Calculated properties

HfTi₃Al₂ (space group #164), Nb-for-Hf substitution (NbHf), 1 in 6 by r2SCAN+SOC (remark: doubtful: it includes the strain energy of another functional's geometry) -> substitution energy 0.0 eV
Al₃NPAs (space group #1), Sb-for-P substitution (SbP) (site 2 of 2), 1 in 8 by HSE06 (remark: doubtful: the cell isn't fully relaxed) -> theoretical electronic gap between occupied and empty levels 0.086 eV
Cd₂Zn₃Se₅ (space group #119), Au-for-Zn substitution (AuZn) (site 1 of 2), 1 in 9 by r²SCAN -> substitution energy 2.5 eV
Y₂TeS (space group #160), (112̄0) surface, 4.0 Å film by WC -> workfunction 3.4 eV
vanadium diselenide (space group #160), atomically thin sheet, 1 layer by r2SCAN+rVV10 -> largest local magnetic moment (spin contribution) 1.128 Bohr magnetons
Hf₆CuTe₂ (space group #189), (101̄0) surface, 19.5 Å film by HSE06 -> workfunction 3.7 eV
La₈Ge₅Sb (space group #82) by r²SCAN -> lattice parameter along the a axis 9.473 Å, c lattice constant 9.412 Å
LaPtNi₂Pd₂ (space group #65) by MACE-MPA-0 (machine-learned potential) -> Debye temperature derived from elastic moduli 295.9 K
magnesium carbonate (space group #150), neutral C interstitial (Cᵢ), 45-atom cell by Hartree-Fock -> theoretical max. energy gap near EF 12.86 eV, theoretical electronic gap between occupied and empty levels 12.86 eV
Y3Cu4Si2Ge2 (space group Cm) by r²SCAN -> density of states within about 0.4 eV of the Fermi energy 0.219 states/eV per atom, mixing enthalpy with respect to Immm Y₃Cu₄Si₄ and Immm Y₃Cu₄Ge₄ 0.639 meV per atom
CoIrGe2 (space group P21) by r²SCAN -> theoretical band gap Eg 0.0 eV
Sc3Pd2Zn3 (space group P-62m), (10-10) surface, 17.9 Å film by HISS+SOC -> density of states within about 0.2 eV of the Fermi energy 0.547 states/eV per atom
RbFeSe₂ (space group #15), neutral vacant Se site (VSe), 32-atom cell by PBEsol -> theoretical max. energy gap near EF 0.232 eV, theoretical electronic gap between occupied and empty levels 0.232 eV
NbPtB (space group #63), neutral vacant Nb site (VNb), 30-atom cell, from the pure elements by r2SCAN+rVV10 (remark: doubtful: it includes the strain energy of another functional's geometry) -> defect formation enthalpy ΔHf 4.3 eV
Co3IrAl2Ga2 (space group Pmmm) by PBEsol+SOC -> density of states within about 0.4 eV of the Fermi energy 0.500 states/eV per atom, largest local magnetic moment (spin contribution) 0.144 Bohr magnetons, largest orbital moment magnitude on any atom 0.003 Bohr magnetons
WCr4Al (space group F-43m), neutral He interstitial, 24-atom cell by r²SCAN -> maximum displacement of a host atom from its unrelaxed position 0.316 Å
CsZnAs (space group #187), (112̄0) surface, 6.3 Å film by r2SCAN+SOC -> theoretical band gap Eg 1.4 eV
w-BN (space group P63mc), As substituting for N, 1 in 36 by SevenNet-l3i5+D3(BJ) (machine-learned potential) -> substitution energy 8.7 eV
Zr₄IrGa (space group #97) by r²SCAN -> lattice parameter along the a axis 6.666 Å, c lattice constant 5.413 Å
Ti₃Te, (111)-oriented slab, about 7 Å thick, with Zr for the outermost Ti by PBEsol -> workfunction 4.0 eV
Ba5V5O14 (space group P-3m1), Y substituting for V (site 1 of 3), 1 in 5 by LDA -> density of states within about 0.4 eV of the Fermi energy 0.300 states/eV per atom, DOS spin polarization near EF 64.33 %, total spin moment ms of the cell 4.991 Bohr magnetons, largest local magnetic moment (spin contribution) 1.673 Bohr magnetons
WSn₃S₄Se₄ (space group #160), Cl-for-S substitution (ClS) (next to 3 Sn), 1 in 8 by r²SCAN -> lattice parameter along the a axis 7.662 Å, c lattice constant 18.19 Å, ⟨dNN⟩ (dopant site, 3-fold coordination) 2.841 Å, lattice volume change on a per-atom basis 1.920 %
K₃CuC₄N₄ (space group #161) by PBEsol+DMFT -> maximum dynamically screened moment of a d shell in the paramagnetic state 0.004 Bohr magnetons, highest instantaneous on-site magnetic moment of the d electrons 0.422 Bohr magnetons
FeAg₃C₆N₆ (space group #162) by PBEsol -> lattice parameter along the a axis 6.729 Å, c lattice constant 7.303 Å [measured: a = 7.008, c = 7.225 Å (x-ray powder diffraction)]